Simulation summary

compound, symmetry, system, method, remark, result, experiment
lithium arsenide, "P63/mmc, #194", -, GW (G0W0 from PBEsol), -, calculated lowest direct bandgap 2.561 eV, -
B2NP, "R3m, #160", -, PET-MAD-S 1.6 (machine-learned potential), -, elastic stiffness c44 177.4 GPa, -
MgCdZn2O4, P4mm, -, rev-vdW-DF2, -, E_form -1.40 eV/atom, -
wurtzite cadmium sulfide, "P63mc, #186", -, PBE, -, G_Hill 17.18 GPa; Young's modulus E in the Hill approximation 46.59 GPa; elastic stiffness c11 78.46 GPa; elastic stiffness c12 45.17 GPa; elastic stiffness c13 37.86 GPa, "shear modulus = 15 GPa (hexagonal, 293 K, polycrystal average from single-crystal data), Young's modulus = 42 GPa (hexagonal, 293 K, polycrystal average from single-crystal data), C11 = 90.7 GPa, C12 = 52.1 GPa (hexagonal (6mm), single crystal), C13 = 51 GPa"
MoWTaS6, -, "sheet, ε_biax = +2.4% in plane", r2SCAN, -, electronic density of states near the Fermi level (within about 0.2 eV) 0.228 states/eV per atom; E_strained − E_unstrained 18.36 meV per atom; mean in-plane 2D stress (positive = tensile) 3.827 N/m, -
MoWS2Se2, "P-6m2, #187", +1% biaxial strain parallel to (0001), r2SCAN+D3(BJ), without LO-TO splitting, highest Γ-point phonon frequency 457 cm-1, -
NbTaO5, "Cm, #8", -, PBE, doubtful: it relaxed to a cell whose proportions differ from the given one's by over 8%, conduction-band effective mass 0.77 m0, -
Cu7MnSb4, "Amm2, #38", -, SCAN, -, electronic density of states near the Fermi level (within about 0.4 eV) 0.347 states/eV per atom; spin polarisation of the electronic states near the Fermi level -14.08 %; largest atomic spin magnetic moment 3.625 μB, -
TiNbSi4, "C2/m, #12", -, MACE-MPA-0 (machine-learned potential), -, E_form -0.51 eV/atom, -
ordered AlP0.5Sb0.5, "R3m, #160", -1.6% biaxial strain parallel to (0001), PBEsol, without LO-TO splitting, highest Γ-point phonon frequency 419 cm-1, -
Ga2NiLa, "Cmmm, #65", -, LAK, -, calculated band gap 0.00 eV, -
SnPI, "P3m1, #156", -, PBE+D3(BJ), without LO-TO splitting, highest Γ-point phonon frequency 288 cm-1, -
WTiS2Se2, -, sheet, PBEsol, -, mean nearest-neighbor separation 2.441 Å; geometric thickness (center to center of the outermost atoms) 3.139 Å; cell parameter a 3.311 Å; cell parameter along the b axis 5.712 Å; mean bond length between the W site and its 6 nearest neighbours 2.473 Å, -
Ru2Sc3, "P63/m, #176", -, PBE, -, elastic stiffness c44 29.76 GPa; Poisson's ratio (Hill) 0.364; longitudinal sound velocity vl (polycrystalline) 5.069 km s⁻¹; polycrystalline transverse sound velocity 2.344 km s⁻¹; Debye characteristic temperature from elastic data 289.9 K, -
GaSbSe3, -, sheet, RPBE, -, electronic density of states near the Fermi level (within about 0.2 eV) 0.304 states/eV per atom, -
Sn3ZrS8, -, "sheet, uniaxial strain εyy = +1.5%, y in-plane and ⊥ shortest lattice vector", LDA, doubtful: the differences between the cells may be largely numerical noise or rounding, conduction-band effective mass 0.38 m0, -